First-principles data

[DFT (PBE)] (111)-oriented L12 YIn3 surface, film 5.4 angstroms in thickness: work function Φ = 3.50 eV
[DFT (r2SCAN)] cubic indium mononitride: longitudinal wave speed cL in a polycrystal = 5.570 km s⁻¹, transverse acoustic velocity vT in polycrystalline form = 2.824 km s⁻¹, ΘD (elastic) = 376.9 K [observed: InN (P63mc): Debye temperature 660 K (298 K)]
[DFT (PBEsol)] (110)-oriented MgAg2La surface (Fm-3m, no. 225), film 5.0 angstroms in thickness: mean NN distance = 2.875 Å, vertical distance between the film's topmost and bottommost nuclei = 2.844 Å, closest atom–atom distance = 2.852 Å
[DFT (PBE)] NiSi2 (nickel disilicide) (Fm-3m, no. 225), (111) face, film 9.4 angstroms in thickness: work function Φ = 4.53 eV [observed: NiSi2 (Fm-3m): work function 5.03 eV]
[vdW-DF] (11-20)-oriented NiHI surface (P63/mmc, no. 194), film 4.4 angstroms in thickness: specific surface energy = 0.19 J m⁻²
[DFT (LDA)] GeSc4Te7 (P-3m1, no. 164), neutral Sc monovacancy (V_Sc) (site 2 of 2), 36-atom supercell, elemental reference states (remark: doubtful: it includes the strain energy of another functional's geometry): E_form = 4.57 eV
[MACE-MPA-0+D3(BJ) (machine-learned potential)] sinoite (disilicon dinitride oxide), neutral O monovacancy (V_O), 30-atom supercell, elemental reference states: E_form = 6.14 eV
[DFT (PBE)] (110)-oriented cubic gallium mononitride surface, film 6.4 angstroms in thickness: ionization energy = 5.68 eV [observed: GaN (P63mc): ionisation energy 7.5 eV (p-type; sum of electron affinity and band gap)]
[DFT (LDA)] HfSSe (P3m1, no. 156), freestanding sheet, 2-layer stack (remark: doubtful): EA = 5.30 eV
[HSE06@PBE] (110)-oriented beta-gallium sesquioxide surface, film 6.0 angstroms in thickness: theoretical band gap = 3.89 eV [observed: bulk Ga2O3 (beta, monoclinic, C2/m): band gap 4.6 eV (powder, 300 K, diffuse reflectance)]
[WC] (111)-oriented Pt3Hg surface (Pm-3m, no. 221), film 6.9 angstroms in thickness (remark: doubtful: it includes the strain energy of another functional's geometry): specific surface energy = 1.32 J m⁻²
[DFT (PBEsol)] ZrPtGe2 (Pmn21), (100) surface, 6.1 Å film: N(E) within ~0.2 eV of EF = 0.473 states/eV per atom
[hybrid DFT (HSE06)] In3GaSeS3, freestanding sheet (remark: doubtful): ionization energy = 6.82 eV
[DFT (PBEsol)] (11-20)-oriented Au2In3Sn surface (R3m, no. 160), film 7.0 angstroms in thickness: specific surface energy = 0.68 J m⁻²
[DFT (PBEsol)] LiMg2 (P-3m1), (10-10) surface, 5.5 Å film: specific surface energy = 0.66 J m⁻²
[DFT (PBEsol)] rutile-type zirconium(IV) oxide, O-site F (F_O), biaxial ε∥ = +1% on (001), 25% F: theoretical largest Eg near the Fermi energy = 3.780 eV, theoretical E_gap (HOMO-LUMO) = 0.000 eV [observed: undoped ZrO2 (P21/c): band gap 5.5 eV]